Computed values

| Formula | Symmetry | System | Method | Remark | Result | experimental value |
|---|---|---|---|---|---|---|
| Al2O3 | #148 | neutral H interstitial (H_{i}), O-rich case, periodic cell with 70 atoms | MACE-MPA-0+D3(BJ) (machine-learned potential) | - | energy of formation 0.5 eV | - |
| Pb5SSe2Te2 | R3m | - | PBE0 | - | computed direct band gap 1.401 eV | - |
| SiGe7 | #38 | substitutional Ga on the Ge site (Ga_{Ge}) (site 4 of 5), substitution level 1/28 | LDA | doubtful: it includes the strain energy of another functional's geometry | energy of substitution 0.1 eV | - |
| (001)-oriented tetragonal Mn2As surface | #129 | 6.3 Å slab | SevenNet-l3i5 (machine-learned potential) | - | surface energy γ 1.0 J m-2 | - |
| WRuN | #129 | neutral N vacancy (V_{N}), 24-atom host supercell, chemical potentials taken from the elemental phases | MACE-MPA-0 (machine-learned potential) | - | energy of formation 0.7 eV | - |
| Pd3P2S8 | #164 | 2D sheet, 3L | optB86b-vdW | - | E_vac − E_VBM 6.3 eV | - |
| 2H-SnS2 | #164 | 2D sheet, 3L | PBE+D3(BJ) | - | E_vac − E_VBM 6.7 eV | SnS2 (P-3m1): ionisation energy 6.44 eV (single crystal, 300 K, slight surface contamination, possible band bending, XPS) |
| TaSi2 | - | (0001) film, about 9 Å thick, with Al for the outermost Si | PBEsol | - | nearest-neighbor distance averaged over all atoms 2.594 Å; thickness t measured between outermost atomic centres 6.934 Å; substituent–host nearest-neighbor distance in the film 2.694 Å | - |
| Tl2InSbS4 | #121 | - | AM05 | - | average volume per atom 28 Å³ per atom | - |
| Hf3Zr3N4 | Cm | - | PBEsol | - | density of states within about 0.4 eV of the Fermi energy 0.464 states/eV per atom | - |
| RbNaTiF6 | F-43m | (110) surface, 12.0 Å film | PBE | - | E_vac − E_VBM 8.3 eV | - |
| MgAl2 | #63 | neutral Al vacancy (V_{Al}) (next to 8 Al and 4 Mg), Al-rich case, periodic cell with 36 atoms | PBE | - | energy of formation 0.7 eV | - |
| maslovite (PtBiTe) | - | (001) surface plane, 13.5 Å slab | PBE | - | density of states within about 0.2 eV of the Fermi energy 0.430 states/eV per atom | - |
| SrAl2Si2 | #164 | - | SevenNet-l3i5 (machine-learned potential) | - | heat of formation -0.3 eV/atom | - |
| TaNbCN | P3m1 | neutral Ta-on-Nb antisite, 36-atom cell, from the pure elements | PET-OMat-S (machine-learned potential) | - | energy of formation -0.2 eV | - |
| ZrSe3 | - | substitutional P on the Se site (P_{Se}) (4-fold site) in a sheet, substitution level 1/24 | PBE | - | workfunction 5.3 eV | - |
| hcp Mg | #194 | - | RPBE | - | computed bandgap 0.0 eV | band gap 0 eV (a metal, no gap) |
| CuAsN2 | #122 | - | SCAN | doubtful: it includes the strain energy of another functional's geometry | heat of formation 0.4 eV/atom | - |
| Sb2SeTe2 | - | neutral Se vacancy (V_{Se}) in a sheet, 35-atom simulation cell | PBEsol | - | thickness t measured between outermost atomic centres 7.186 Å; mean radial shift ⟨Δr⟩ of the defect's first neighbours (negative if inward) -0.060 Å; largest displacement of a host atom 0.065 Å | - |
| CaMg3Se4 | Pm-3m | - | LDA | - | average volume per atom 21 Å³ per atom | - |
| (100)-oriented CrB-type YSi surface | - | 4.3 Å slab | PBE | - | workfunction 3.6 eV | - |
| NbCr2 | P63/mmc | - | PBEsol | - | ρ_calc 8.052 g cm⁻³; nearest-neighbor distance averaged over all atoms 2.540 Å; cell parameter a 4.844 Å; c 7.994 Å; average distance from Nb to its 16 nearest neighbors 2.880 Å | density 7.6 g/cm³ (C14), a = 4.93, c = 8.07 Å (MgZn2 type (C14)) |
| NiCu3 | R-3m | (11-20) surface, 7.4 Å film | MACE-MPA-0 (machine-learned potential) | - | surface energy γ 1.8 J m-2 | - |
| (111)-oriented L12 Fe3Pd surface | #221 | 6.4 Å slab | vdW-DF | - | workfunction 4.6 eV | - |